## double perovskite Ba<sub>2</sub>MgWO<sub>6</sub>, at 10 GPa
r2SCAN results
computed direct gap E<sub>g</sub>,dir: 3.452 eV

## rocksalt CaTe (space group Fm-3m), at 0.5 GPa
HSE06@PBE results
computed direct gap E<sub>g</sub>,dir: 3.542 eV

## InAl<sub>2</sub>As<sub>2</sub>Sb (space group I-4m2)
r2SCAN results
computed direct gap E<sub>g</sub>,dir: 1.137 eV

## hexagonal Li3P (space group P63/mmc), +2% biaxial strain in the (0001) plane, other dimensions held
GW (G₀W₀@PBE) results
computed direct gap E<sub>g</sub>,dir: 2.979 eV

## zincblende ZnTe, +1% biaxial strain in the (111) plane, other dimensions held
PBEsol results
computed direct gap E<sub>g</sub>,dir: 1.131 eV
experiment: unstrained ZnTe (F-43m): band gap = 2.3 eV (bulk)

## B3 BeS, +1.6% uniaxial strain along [111]
HSE06 results
computed direct gap E<sub>g</sub>,dir: 6.623 eV

## zincblende CdTe (space group F-43m)
PW91 results
computed direct gap E<sub>g</sub>,dir: 0.704 eV
experiment: band gap = 1.56 eV (zincblende, 300 K)

## 2H-SnS<sub>2</sub>
GW (G₀W₀@PBEsol) results
computed direct gap E<sub>g</sub>,dir: 2.421 eV
experiment: smallest direct gap = 2.88 eV (CdI2 type (C6), direct transition, optical absorption)

## NaCl-type KBr
GW (G₀W₀@LDA) results
computed direct gap E<sub>g</sub>,dir: 7.030 eV
experiment: band gap = 7.4 eV

## SrAlSiH (space group P3m1)
PBEsol results
computed direct gap E<sub>g</sub>,dir: 1.298 eV

## LaScO<sub>3</sub> (space group P-6m2), at 6 GPa
PBEsol results
computed direct gap E<sub>g</sub>,dir: 1.927 eV
experiment: LaScO3 (Pnma) at ambient pressure: band gap = 6.0 eV (onset of optical conductivity)

## 8H-SiC (space group P6<sub>3</sub>mc), started as P63mc (form 2)
LDA results
computed direct gap E<sub>g</sub>,dir: 2.888 eV
experiment: SiC (cubic, F-43m): smallest direct gap = 6.0 eV (300 K)